We ran AK13 on CsNaLiF3 (space group I4mm) and found that its computed E_g is 8.98 eV. When LiBeAs (space group P63mc) is calculated with r²SCAN+D4, the volume per atom is 13.3 A^3/atom. As measured, LiBeAs (P4/nmm) has a volume of 14.57 Å³/atom (diffraction). When TaNb3CN (space group Cm) (on the lattice of TaMo3CN) is calculated with optB88-vdW, the density of states N(E) averaged over approximately E_F ± 0.2 eV is 0.648 states/eV per atom. When Cs2TlTaSe4 (space group I-42m) is calculated with TM, the volume per atom is 35.8 A^3/atom. We ran r2SCAN meta-GGA on monoclinic Hf3ZrGeSi (space group #5) and found that its density of states N(E) averaged over approximately E_F ± 0.4 eV is 0.443 states/eV per atom, its maximum zone-centre phonon frequency ω_max of the modelled cell is 332.1 cm⁻¹ and its enthalpy of mixing ΔH_mix from the I422 end members Hf4GeSi and Zr4GeSi is 2.676 meV atom⁻¹. We ran GW (G0W0 from HSE06) on rhombohedral Co4P4SeS3 (space group #146) and found that its computed E_g is 2.42 eV. We ran r2SCAN meta-GGA on monoclinic Cd4S3Te (space group #8) (uniaxial strain ε = -0.5% along [100]) and found that its computed lowest direct band-gap energy E_dir is 0.865 eV. When MgTiZnGa (space group Pmmm) is calculated with PET-OMat-S (machine-learned potential), the lowest zone-center optical phonon frequency (negative if imaginary) is 127.7 cm⁻¹.